Calculated properties

MnAl (manganese aluminum) (Pm-3m), at the lattice parameters of MnPt by DFT (PBEsol) → magnetic moment per atom 1.33 μB per atom
manganese aluminum boride MAB phase (Cmmm), +2.4% axial strain along [100] at fixed cross-section by DFT (PBE) → magnetic moment per atom 0.16 μB per atom
Ni3Cu3Sn2 (Amm2), (001)-plane biaxial strain: -0.75% by DFT (PBEsol) → average DOS within approximately ±0.2 eV of the Fermi level 0.512 states/eV per atom, elastic strain energy 1.237 meV atom⁻¹, mean in-plane stress σ∥ (positive = tensile) -1.841 GPa
MnVNP (Cc) by MACE-MPA-0 (machine-learned potential) → wavenumber of the lowest-lying optical phonon at the Brillouin zone centre (negative if imaginary) 65.02 cm^-1
Mn2As (P-62m), on the lattice of Mn2P by DFT (PBE) → average DOS within approximately ±0.2 eV of the Fermi level 0.915 states/eV per atom, spin polarization around the Fermi energy 53.48 %, maximum site-projected spin moment 2.528 μB; vs experiment: unstrained Mn2As (tetragonal, P4/nmm): ordered moment 3.7 μB (powder, for Mn, Mn(I) site, neutron diffraction)
ordered ZnS0.5Se0.5 (P3m1), (0001)-plane biaxial strain: -1% by DFT (PBEsol) → volume per atom 20.4 Å³ per atom
Al2AsSb (P-4m2) by rVV10 → electron effective mass 0.12 m_e
InGa3N3Sb (Pmm2), uniaxial [100] strain of -0.8% by MACE-MPA-0 (machine-learned potential) → elastic strain energy 0.378 meV atom⁻¹, uniaxial stress (tension positive) -0.962 GPa
zinc-blende boron phosphide by DFT (PBE) → volume per atom 11.7 Å³ per atom; vs experiment: volume 11.77 Å³/atom (diffraction)
C15 ScIr2 (Fd-3m) by DFT (PBE) → ρ 14.10 g/cm³, average nearest-neighbour interatomic distance 2.765 Å, length of lattice vector a 7.396 Å, mean bond length between the Ir site and its 6 nearest neighbours 2.615 Å; vs experiment: a = 7.348 Å (C15)
BaSrHfTiO6 (F-43m) by r2SCAN meta-GGA → calculated bandgap energy 2.95 eV
ScInO2Se (P2/m), at 5 GPa by DFT (PBEsol) → length of lattice vector a 4.145 Å, b 3.350 Å, c-axis length 6.002 Å, ρ 5.698 g/cm³, average nearest-neighbour interatomic distance 2.146 Å, minimum distance from Sc to its nearest neighbors 1.976 Å
Ni4PdCuSn2 (R-3m) by DFT (PBEsol) → formation energy from the elements -0.23 eV per atom
InGaS3, nanosheet by PBEsol+SOC (remark: doubtful) → conduction band minimum below the vacuum level 6.05 eV
Mg3Ru2 (P4_132) by DFT (PBEsol) → average DOS within approximately ±0.4 eV of the Fermi level 0.507 states/eV per atom
Fe4GeSi3 (R3) by PET-OMat-S (machine-learned potential) → bulk modulus K 196 GPa
ordered Sn0.75Si0.25O2 (P2/m) by DFT (PBEsol) → length of lattice vector a 4.606 Å, b 3.099 Å, c-axis length 9.315 Å, ρ 6.398 g/cm³, average nearest-neighbour interatomic distance 1.943 Å, lattice parameter β (conventional cell) 91.06 °
Y2ScInN4 (C2/m), -1.2% uniaxial strain along [001] by DFT-LDA → elastic strain energy 1.639 meV atom⁻¹, uniaxial stress (tension positive) -3.447 GPa
SnSi5 (I-4m2) by DFT-LDA → bulk modulus K 85 GPa
GaAl5 (C2/m) by optB88-vdW → average DOS within approximately ±0.2 eV of the Fermi level 0.397 states/eV per atom
CoWP (Pnma), strained +3% in shear between [100] and [010] by revPBE (remark: doubtful: the average over energy may be far from the value at the Fermi level itself, and can even change the other way) → average DOS within approximately ±0.4 eV of the Fermi level 0.641 states/eV per atom
Cs3LuBr6 (Fm-3m), at 1.5 GPa by DFT (PBE) → volume per atom 43.2 Å³ per atom
wurtzite aluminum antimonide (P6_3mc) by DFT (PBEsol) → ρ 4.211 g/cm³, average nearest-neighbour interatomic distance 2.668 Å, length of lattice vector a 4.349 Å, c-axis length 7.160 Å, mean bond length between the Sb site and its 4 nearest neighbours 2.671 Å; vs experiment: AlSb (zincblende, F-43m): density 4.279 g/cm³
Sn2WSiO8 (R3m) by GLLB-SC → calculated minimum direct band gap 3.749 eV
PbHfO2S (P4/mmm), P = 3 GPa by SevenNet-l3i5 (machine-learned potential) → Voigt–Reuss–Hill shear modulus 61.85 GPa, modulus of elasticity (Hill average) 159.7 GPa, elastic constant C11 337.6 GPa, elastic constant C12 110.0 GPa, elastic constant C13 43.73 GPa, elastic constant C33 168.8 GPa
ZnGeO3 (zinc metagermanate) (R3c), at the lattice parameters of ZnSnO3 by DFT (PBE) → average nearest-neighbour interatomic distance 1.924 Å, mean bond length between the Ge site and its 6 nearest neighbours 2.101 Å
CuAu-type Ga0.5In0.5P, (001)-plane biaxial strain: +2.4% by DFT (PBEsol) → volume per atom 23.1 Å³ per atom
AlPd6Au (P4/mmm) by EAM (force field) → volume per atom 15.2 Å³ per atom
ordered MoS1.25Se0.75 (P3m1), (0001)-plane biaxial strain: -1% by rev-vdW-DF2 → volume per atom 18.5 Å³ per atom
β-beryllium oxide by DFT (PBE) → electron effective mass 0.56 m_e
ordered In0.5Ga0.5S (P-3m1), at the lattice parameters of InGaSe2 by PBE+D3(BJ) → calculated bandgap energy 0.54 eV
Cd3CSe (Pmmm) by SevenNet-l3i5 (machine-learned potential) → wavenumber of the lowest-lying optical phonon at the Brillouin zone centre (negative if imaginary) -49.81 cm^-1